Simulation summary

We ran PBEsol on orthorhombic Au1 Rb1 S1 in No. 63 and found that its average electronic part of the relative permittivity is 4.614 and its mean long-wavelength refractive index is 2.148.

When scheelite-type ScVO4 in No. 88 is calculated with HSEsol, the theoretical lowest direct band-gap energy E_dir is 3.873 eV. In the lab, ScVO4 (I41/amd) shows an optical gap of 3.49 eV (77 K, lowest band of the luminescence excitation spectrum).

When monoclinic Sb3 Se1 Te2 Y6 in No. 12 is calculated with LAK (remark: doubtful: it includes the strain energy of another functional's geometry), the E_form is -1.4 eV per atom.

We ran r2SCAN+SOC on monoclinic Al2 As2 Cs2 S1 in No. 12 (at 4 GPa) and found that its atomic volume is 27 Å^3/atom.